| compound | symmetry | method | result | experiment |
|---|---|---|---|---|
| BaC2CeFO6 | R-3m | r²SCAN+rVV10 | shear modulus 40 GPa; modulus of elasticity 103 GPa | - |
| BaGa2Se2Te2 | Cccm | r²SCAN+rVV10 | ΔE_f -1.08 eV per atom | - |
| AlCo2Pr2 | Immm | DFT-PBEsol | atomic volume 19.4 Å^3/atom | volume = 20.26 Å³/atom (diffraction) |
| AsNiRh | Pnma | DFT-r2SCAN | magnetic moment 0.00 μB/atom | - |